* Mn2B [I4/mcm], +1% biaxial strain in the (100) plane: r²SCAN volume 8.7 Å³ per atom; vs lab value: unstrained Mn2B (I4/mcm): volume = 9.29 Å³/atom (diffraction)
* BePbS2 [C2/m]: r²SCAN (remark: doubtful: it relaxed to a cell whose proportions differ from the given one's by over 8%) formation enthalpy -0.61 eV per atom
* ZrNbGa$_2$Sb$_2$ [#99]: HSE volume 20.3 Å³ per atom
* Mg5S4Te [I-4m2], +0.75% biaxial strain in the (001) plane: SevenNet-0 (machine-learned potential) volume 25.2 Å³ per atom
* NiSi [Pmmn], +1.12% shear strain between [001] and [010]: MS-B86bl N(E) within ~0.2 eV of E$_F$ 0.266 states/eV per atom, ⟨v$_F$⟩ 5.915 10⁵ m/s, E$_{strain}$ 0.572 meV atom⁻¹, shear stress τ 1.455 GPa
* W$_2$TiS$_5$Te [#8]: HSE06+D3(BJ) (remark: doubtful) harmonic mean of the directional hole effective masses 1.298 m0
* GaAlN2 [P4/mmm], +3% uniaxial strain along [100]: r²SCAN unit-cell edge length c 4.079 Å, theoretical density 5.741 g/cm^3, mean NN distance 2.039 Å, shortest bond length from Ga to its first coordination sphere 2.039 Å, longest Ga bond length in the first coordination shell 2.103 Å, avg. transverse strain ε$_T$ -0.518 %
* B$_5$P$_3$AsSb [#160]: PBE0 calculated lowest direct band-gap energy E$_{dir}$ 3.181 eV